rhombohedral SnSi6Ge7 [R3], -1.6% (0001) biaxial strain by GGA-PBEsol → hole mass (harmonic mean over directions) 0.142 m_e, mean in-plane stress, positive in tension -3.091 GPa
NaVO2 [C2/m], -0.5% biaxial strain in the (001) plane by GGA-PBEsol → volume 9.9 Å³ per atom
PbSb2O6-type strontium metaantimonate, -1.2% (0001) biaxial strain by RPBE → volume 15.6 Å³ per atom [experiment: unstrained SrSb2O6 (P-31m): volume = 14.35 Å³/atom (294 K, diffraction)]
hexagonal LiFeN [P6_3mc], uniaxial strain ε = +0.75% along [0001] by GGA-PBEsol → volume 10.5 Å³ per atom
orthorhombic barium titanate, +1.2% (001) biaxial strain by GGA-PBEsol → calculated band gap 2.05 eV [experiment: BaTiO3 (perovskite): band gap = 3.2 eV (approximate, undoped)]
LiTaO3 [Pm-3m] by GGA-PBE → lattice constant a 3.960 Å, density 6.308 g/cm³, mean distance to the nearest neighbour 2.144 Å [experiment: LiTaO3 (trigonal, R3c): density = 7.451 g/cm³ (293 K)]
HfTi2NiSi4 [Pm], -3% biaxial strain in the (010) plane by LDA → calculated band gap 0.00 eV
monoclinic Mo4S3Se4Te [Cm], uniaxial strain ε = +1.6% along [010] by PET-MAD-S 1.6+D3(BJ) (machine-learned potential) → energy relative to the unstrained cell 2.652 meV/atom, uniaxial stress, positive in tension 2.578 GPa
rhombohedral Na2TaNbO6 [R-3] by MS2 → volume 11.9 Å³ per atom
tetragonal Ni2Au3Al3 [P4mm] by GGA-PBEsol → energy of formation -0.33 eV per atom
TaNbP2 [Pmm2] by GGA-PBEsol → volume 15.5 Å³ per atom
tetragonal Pt2AlCu9 [P4/mmm] by GGA-PBEsol → density 11.14 g/cm³, mean distance to the nearest neighbour 2.572 Å, lattice constant a 3.694 Å, lattice constant c 10.80 Å, mean distance from the Al site to its 12 nearest neighbours 2.573 Å